Simulation summary

We ran MS-PBEl on CdHg3S2Te2 (space group R3m) (-1% uniaxial strain along [1-100]) and found that its V/N is 30.8 A^3/atom.
We ran WC on CuAu-ordered copper indium sulfide (space group P-4m2, #115) and found that its V/N is 20.8 A^3/atom. Experiment gives CuInS2 (I-42d) a volume of 21.04 Å³/atom (diffraction).
We ran GFN1-xTB (tight binding) on Al7N2P5 (space group I-4m2, #119) and found that its V/N is 18.7 A^3/atom.
We ran rev-vdW-DF2 on Bi2S2Se (space group R-3m, #166) and found that its V/N is 27.1 A^3/atom.
When strontium molybdate (SrMoO4) (space group I41/amd, #141) is calculated with PBEsol, the V/N is 16.6 A^3/atom. Measurements on SrMoO4 (I41/a) find a volume of 14.59 Å³/atom (diffraction).
We ran vdW-DF2 on ZrSPo (space group Pnma) (+2% uniaxial strain along [100]) and found that its V/N is 32.3 A^3/atom.
When PdPtGe (space group P63mc, #186) is calculated with MACE-MPA-0 (machine-learned potential), the V/N is 16.2 A^3/atom.
We ran PBEsol on HgZnSe2 (space group R3m) and found that its V/N is 25.6 A^3/atom.
When CsLiTeBr4Cl2 (space group C2, #5) is calculated with PET-OMAD-S (machine-learned potential), the V/N is 35.7 A^3/atom.
We ran PET-OMAD-S (machine-learned potential) on Zr3Ti3C2N4 (space group Pmm2, #25) and found that its V/N is 10.8 A^3/atom.
When TaNb3B4 (space group Pm-3m) (-0.8% uniaxial strain along [110]) is calculated with PBEsol, the V/N is 11.9 A^3/atom.
We ran r²SCAN+D3(BJ) on Sc2H2ClBr3 (space group P3m1, #156) and found that its V/N is 18.6 A^3/atom.